Simulation summary

O4WZn (P2/c), (010) surface, 17.5 Å slab by vdW-DF-cx → E_surf 0.66 J m-2
RuNi (R-3m), neutral Ru vacancy, 32-atom cell, Ru-rich by DFT (LDA) → formation enthalpy 1.67 eV
Pb4Se2SnTe3 (Cm), neutral interstitial helium (He_i), simulation box of 30 atoms by HSE06@PBE → calculated largest energy gap near the Fermi level 0.635 eV, calculated energy of the lowest unoccupied state relative to the highest occupied state 0.635 eV
GaInSeTe (Cm), free-standing 2D crystal, 2-layer stack by optB88-vdW → calculated band gap 0.82 eV
Ru (Fm-3m), (111) surface, 6.6 Å slab by EAM (force field) → E_surf 2.67 J m-2
GaS (R-3m), neutral S vacancy, 28-atom cell by PBE+D3(BJ) → average outward displacement of the defect's nearest neighbors -0.259 angstrom, max. displacement of host atoms 0.288 angstrom
GeIrPd (P4/nmm), palladium-site gold (Au_Pd), 1-in-8 replacement by DFT (PBE) → unit cell dimension a 3.932 angstrom, cell length c 6.289 angstrom, mean nearest-neighbor distance dNN of the dopant site 2.424 angstrom, atomic volume change ΔΩ/Ω0 1.150 %
MgNa4O8Si2Zn (P1) by DFT (r2SCAN) → heat of formation -2.55 eV/atom
AgZn2 (P6_3/mmc), (10-10) surface, 4.4 Å slab by DFT (PBEsol) → E_surf 1.03 J m-2
Sn2Pt2Se7S, sheet by revPBE (remark: doubtful) → ionization potential (IP) 5.38 eV
Fe3Ni2 (C2/m), (100) surface, 5.7 Å slab by AM05 → work function φ 4.18 eV
Al2GeO7Si (Cm), (010) surface, 3.9 Å slab by HSE06@PBE → ionization potential (IP) 7.09 eV
diamond-cubic Ge (Fd-3m) by SevenNet-0 (machine-learned potential) → V/N 23.8 Å3/atom [lab value: volume = 22.63 Å³/atom (diffraction)]
MoW7 (P-4m2) by GFN1-xTB (tight binding) → V/N 17.8 Å3/atom
CoTi (Pm-3m), (110) surface, 6.2 Å slab by DFT (PBEsol) (remark: doubtful) → net spin moment 0.01 Bohr magnetons per atom
Ge3N4 (P31c), nitrogen-site carbon (C_N) (site 4 of 4), 1-in-16 replacement by PBE+D3(BJ) → net spin magnetization integrated over the cell 1 μ_B, maximum local spin moment 0.841 μ_B
IIn (C2/c), indium-site zinc (Zn_In), 1-in-14 replacement by DFT (PBEsol) → ΔE_sub 1.18 eV
CoFe2Ni2 (Imm2) by DFT (r2SCAN) → DOS within ~0.4 eV of EF 0.702 states/eV per atom, spin polarisation in the vicinity of the Fermi level -62.14 %, maximum local spin moment 2.951 μ_B
Al2As3In (I-4m2), (100) surface, 4.1 Å slab by SCAN → CBM depth below vacuum 3.68 eV
TaSiC2 (P63mc), neutral C interstitial, 32-atom cell, from the pure elements by PET-MAD-S 1.6 (machine-learned potential) → formation enthalpy 3.01 eV
HfSe4Sn (C2/m), free-standing 2D crystal, 2-layer stack by HSE06@PBE → calculated minimum direct band gap 1.707 eV
InVSe4 (Pmn21), sheet, 1 layer by PBE+D3(BJ) (remark: doubtful) → work function φ 5.46 eV
YInGa2Al2N6 (P1) by MACE-MPA-0+D3(BJ) (machine-learned potential) → heat of formation -1.00 eV/atom
Cd6SSe3Te2 (P3m1), cadmium-site gallium (Ga_Cd) (site 6 of 6), 5.56% Ga doping by DFT (r2SCAN) → unit cell dimension a 4.415 angstrom, cell length c 21.52 angstrom, mean dopant-site bond length (CN = 4) 2.604 angstrom, atomic volume change ΔΩ/Ω0 -0.237 %